Simulation summary

NaSbSeS [P2/m] by r²SCAN (remark: doubtful) -> hole effective mass mh* harmonically averaged over directions 0.846 m0
In2Al4N5As [P3m1], neutral In vacancy (V(In)) (site 1 of 2), 48-atom cell, from the pure elements by BEEF-vdW (remark: doubtful: it includes the strain energy of another functional's geometry) -> formation energy 2.60 eV
CaMg6ZnO8 [P4/mmm], neutral Mg vacancy (V(Mg)) (site 3 of 3), 32-atom cell by optB88-vdW (remark: doubtful: the moment doesn't fit the electron count, so bands are partly filled on this k-mesh) -> net magnetic moment of the simulation cell (spin only) 1.778 μ_B, largest on-site spin moment 0.225 μ_B
GaAl3N2P2(0 1 0) surface [Cm], 8.6 Å film by r²SCAN -> surface energy γ 0.38 J/m²
K3NiO2(1 0 0) surface [P42/mnm], 9.0 Å film by HSE06 -> net spin moment 0.17 Bohr magnetons per atom
tavorite-type LiPVO4F, Mo substituting for vanadium (Mo(V)) (site 1 of 2), 16.7% Mo by r2SCAN+D3(BJ)-ATM -> net magnetic moment of the simulation cell (spin only) 13 μ_B
Hf2RuPdBi2 [I-42d], (010) surface, 6.8 Å film by r²SCAN (remark: doubtful: it includes the strain energy of another functional's geometry) -> surface energy γ 1.39 J/m²
Mg3YLu2Ir2Au [Amm2] by r²SCAN -> calculated bandgap 0.00 eV
Ti2NiAl3 [P63/mmc] by PBEsol -> unit-cell edge length a 5.100 Å, lattice parameter c 7.761 Å, ρ 4.472 g/cc, mean nearest-neighbour distance 2.569 Å, smallest interatomic separation 2.442 Å
CaIrO3 (calcium iridate) [R-3] by optB88-vdW -> net spin moment 0.14 Bohr magnetons per atom; vs experiment: CaIrO3 (Cmcm): saturation moment per atom 0.008 μB (polycrystal, 5 K, SQUID magnetometry)
AgGaSn2 [P4/mmm], Ge substituting for Sn, 5% Ge by PBEsol (remark: doubtful) -> electronic density of states near the Fermi level (within about 0.4 eV) 0.358 states/eV per atom
HfS3 (hafnium trisulfide) [P21/m], Mo substituting for Hf (Mo(Hf)), 1 in 8 by rVV10 -> substitutional energy 3.55 eV
AgAsS(0 0 1) surface [Pnma], 14.8 Å film by r²SCAN -> work function Φ 4.83 eV
KCu4S3 [P4/mmm], Ba substituting for K (Ba(K)), 1 in 4 by HSE12s -> electronic density of states near the Fermi level (within about 0.4 eV) 0.302 states/eV per atom
La4GePTe2 [P2/m], neutral Te antisite on the Ge site (Te(Ge)), 32-atom cell, from the pure elements by r²SCAN -> formation energy -1.39 eV
Cr4Co3IrC2 [Cm] by SevenNet-l3i5 (machine-learned potential) -> bulk elastic modulus 227 GPa